trirutile CoTa₂O₆, +0.75% axial strain in the [100] direction by RPBE -> magnetic moment 0.33 μB per atom
hematite (Fe₂O₃), (0001) biaxial strain, ε = +3% by rSCAN -> magnetic moment 0.00 μB per atom; vs measured: unstrained Fe2O3 (α (hematite), R-3c): saturation moment per atom 0.002 μB (in a saturating field, along perpendicular to [111], weak ferromagnetic moment of canted antiferromagnet)
FeNi₂ (space group Cmmm, No. 65), (100) biaxial strain, ε = -0.75% by GGA-PBE -> magnetic moment 1.34 μB per atom; vs measured: unstrained FeNi2 (alloy, Fm-3m): saturation moment per atom 1.444 μB (2 K, SQUID)
MgCu₂O₃ (space group P3m1, No. 156) by GGA-PBE (remark: doubtful) -> magnetic moment 0.11 μB per atom
BiTi₂SbO₆ (space group Cm, No. 8) by GGA-PBE -> magnetic moment 0.17 μB per atom
Mn₂TiMoO₇ (space group Cm, No. 8) by mBJ -> magnetic moment 0.91 μB per atom
H₁₂CuSnN₂O₆ (space group P-1, No. 2), +3% (100) biaxial strain, out-of-plane dimension fixed by PBEsol+D3(BJ) -> magnetic moment 0.05 μB per atom
Sr₂TiRuO₆ (space group P4/mmm, No. 123) by GGA-PBEsol -> magnetic moment 0.05 μB per atom
Bi₂RuVO₆ (space group P4/mmm, No. 123), under an applied pressure of 4 GPa by GGA-PBEsol -> magnetic moment 0.06 μB per atom
IrCo₃ (space group R-3m, No. 166) by LDA -> magnetic moment 1.26 μB per atom
CoAu3AgCd3 (space group P4mm), -1.6% uniaxial strain along [001] by GGA-PBEsol -> magnetic moment 0.18 μB per atom
Co₂Al₆B₄O₁₇ (space group Cm, No. 8) by r²SCAN -> magnetic moment 0.00 μB per atom